crystal, space group, case, method, remark, result, experiment
hexagonal La2O3, -, -, DFT-HSE06, -, computed width of the largest electronic gap close to EF 5.321 eV; computed occupied-unoccupied gap 5.321 eV, band gap = 5.5 eV (optical edge)
Pb4SnS5, C2/m, "(1 0 0) slab, film thickness 12.0 Å", DFT-PBEsol, -, EA 3.86 eV, -
MoPd7, I4/mmm, "(1 0 0) slab, film thickness 3.9 Å", SevenNet-l3i5 (machine-learned potential), -, surface formation energy 1.39 J/m^2, -
YSc2N3, P4/nmm, "(1 0 0) slab, film thickness 9.8 Å", DFT (LDA), doubtful: it includes the strain energy of another functional's geometry, surface formation energy 2.58 J/m^2, -
Rb2LiCrI6, -, "(10-10) surface slab, film thickness ~14 Å, plane indexed on the ordered lattice, Cl replacing the outermost I atoms", DFT-HSE06, -, largest single-site spin moment (m_max) 3.025 μ_B, -
CoCrAs2, Pmn21, "(1 0 0) slab, film thickness 3.5 Å", DFT (LDA), -, magnetization M 0.55 μB per atom, -
Np, P4/nmm, "(100) surface, 11.4 Å film", DFT-r2SCAN, -, density of states within about 0.2 eV of the Fermi energy 2.435 states/eV per atom, -
Zr2IrPtSi2, Pmn21, -, MACE-MPA-0 (machine-learned potential), -, GH 99.38 GPa; Hill-averaged Young's modulus 254.5 GPa; Voigt-Reuss-Hill Poisson ratio ν_VRH 0.281; longitudinal sound velocity vl (polycrystalline) 5.559 km/s; transverse sound velocity vt of the polycrystalline aggregate 3.070 km/s; Debye characteristic temperature from elastic data 400.6 K, -
YFe2Ga2C, P4/mmm, "La substitutional on Y, 1 out of 4", DFT-PBEsol, -, substitution energy 0.45 eV, -
Pt5AlSi, P4/mmm, -, DFT-PBEsol, -, density of states within about 0.4 eV of the Fermi energy 0.446 states/eV per atom, -
TaRu3Si2, P4/mmm, "neutral C at an interstitial site, 24 atoms per supercell, pure elements as reference", vdW-DF3-opt2, doubtful: it includes the strain energy of another functional's geometry, energy of formation -0.44 eV, -
CsCu4Se3, P4/mmm, -, HSEsol, -, density of states within about 0.4 eV of the Fermi energy 0.335 states/eV per atom, -
Sr2Pb4TeSe5, C2/m, -, HISS, -, computed band gap 1.68 eV, -
Zr3SnO8, P-43m, "In substitutional on Zr, 1 out of 12", DFT-r2SCAN, -, total spin magnetic moment of the cell 1 μ_B; largest single-site spin moment (m_max) 0.050 μ_B, -
Zn3N2, Ia-3, "Cu substituting for Zn, 1 in 24", PBEsol+D3, doubtful: it includes the strain energy of another functional's geometry, substitution energy 1.78 eV, -
Hf3S3Se2Te, P3m1, -, mBEEF, doubtful, density of states within about 0.4 eV of the Fermi energy 0.161 states/eV per atom, -
D019 Fe3Sn, P63/mmc, -, WC, -, density of states within about 0.4 eV of the Fermi energy 0.760 states/eV per atom; spin polarization near EF -16.63 %; largest single-site spin moment (m_max) 2.270 μ_B, "ordered moment = 2.27 μB (D0_19, for Fe, 77 K)"
MgBe2P2, P-3m1, -, r2SCAN-L, doubtful: it includes the strain energy of another functional's geometry, ΔEf -0.54 eV/atom, -
Cr3Rh7, C2/m, "(1 0 0) slab, film thickness 13.2 Å", DFT-r2SCAN, not the ground state; doubtful: a reported test of magnetic order or of stability may not show what is said of it, largest single-site spin moment (m_max) 3.445 μ_B, -
Cd2Hg2STe3, R3m, -, DFT-PBEsol, -, C44 12.05 GPa; Voigt-Reuss-Hill Poisson ratio ν_VRH 0.359; longitudinal sound velocity vl (polycrystalline) 3.026 km/s; transverse sound velocity vt of the polycrystalline aggregate 1.418 km/s; Debye characteristic temperature from elastic data 149.8 K, -
Mo2Ru3Ni, P3m1, "(11-20) slab, film thickness 5.4 Å", DFT-HSE06, -, workfunction 4.35 eV, -
CaP4, P21/c, "(0 1 0) slab, film thickness 5.2 Å", DFT-HSE06, -, computed Eg (direct) 1.126 eV, -
DyPtSb, F-43m, -, HISS, -, magnetization M 1.67 μB per atom, -
La2GaAl2Si3, Pm, -, DFT-PBEsol, -, ΔEf -0.52 eV/atom, -